Calculated properties

Crystal	Space group	Case	Functional	Remark	Ionization potential [eV]	measured
rutile titania	P42/mnm	(100) face, 11.5 Å film	HSE	-	8.6	TiO2 (P42/mnm): ionisation energy 7.36 eV (single crystal, (001) face, photoelectron spectroscopy)
alpha-GeSe	Pnma	sheet, 2 layers	GGA-PBE	-	4.5	GeSe (orthorhombic (GeS-type, Pnma)): ionisation energy 5.47 eV (photoemission)
Si3GeSn2	Cm	(010) face, 8.2 Å film, hydrogen-capped	GGA-PBE	-	4.6	-
PbS (lead sulphide)	-	(001) slab, about 12 Å thick	optB86b-vdW	-	4.5	-
rutile-type zirconium oxide	-	(100) face, 9.8 Å film	HSE06@PBE	-	8.8	-
GeSiO4	Cmmm	(010) face, 12.4 Å film	GGA-PBE	-	7.8	-
PbSiC2	P63mc	(11-20) face, 6.8 Å film	HSE06@PBE	-	4.0	-
In2TeSe	Cm	nanosheet, 1 layer	r²SCAN+rVV10	doubtful	6.0	-
In2O3 (indium sesquioxide)	-	(0001) slab, about 10 Å thick	LDA	-	7.0	-
GaAlPSb	R3m	(11-20) face, 6.2 Å film	GGA-PBE	-	5.0	-
Al2CO (aluminum monoxycarbide)	P-6m2	(11-20) face, 8.6 Å film	GGA-PBE	-	5.1	-
orthorhombic palladium disulfide	-	nanosheet, 1 layer	LDA	-	5.8	-
InTaO4 (indium tantalate)	-	(001) slab, about 8 Å thick	HSE06@PBE	-	7.8	-
monoclinic KO3Cl	P21/m	(010) face, 8.4 Å film	r²SCAN	-	6.9	-
Si2GeSn	P3m1	(11-20) face, 8.1 Å film, hydrogen-capped	LDA	-	4.7	-
beta-NaFeO2-type zinc germanium nitride	-	(100) face, 13.8 Å film	GGA-PBEsol	-	5.5	-
InGaAlN3 (indium gallium aluminum nitride)	P3m1	(11-20) face, 9.9 Å film	GGA-PBE	-	5.3	-
HfZr2TiO8	Cmmm	(010) surface, 6.8 Å film	GGA-PBE	-	7.3	-
ScAl5N6 (scandium aluminum nitride)	C2/m	(010) face, 13.2 Å film	rev-vdW-DF2	-	4.8	-
In2S3	R-3m	sheet, 3 layers	LDA	-	6.7	-
TlVO3	Pbcm	(010) surface, 21.9 Å film	GGA-PBEsol	-	6.9	-
alpha-NaFeO2-type potassium bismuth sulfide	-	(11-20) face, 10.4 Å film	PBEsol+D3(BJ)	-	4.4	-
β-manganese dioxide	-	(001) face, 5.7 Å film	GGA-PBEsol	not the ground state	5.6	-
InAlO3	R3c	(11-20) surface, 5.2 Å film	GGA-PBE	-	6.4	-
PdSeS	Pca21	(010) face, 11.4 Å film	optB88-vdW	-	4.6	-
Be3ZnS2Te2	R3m	(11-20) surface, 5.8 Å film	vdW-DF-cx	-	5.7	-
GaTe	R3m	sheet, 4 layers	LDA	doubtful	4.9	GaTe (C2/m): ionisation energy 4.95 eV
SnTe (tin monotelluride)	R-3m	nanosheet, 1 layer	LDA	-	4.6	-
InScNP	R3m	(11-20) face, 5.6 Å film	GGA-PBE	-	4.8	-
As2Se3 (arsenic(III) selenide)	P21/c	nanosheet, 1 layer	PBE+D3(BJ)	-	5.2	-
HfZrSeSO4	-	nanosheet	LDA	doubtful	5.2	-
ZrOS	P213	(001) surface, 11.4 Å film	revPBE	-	4.6	-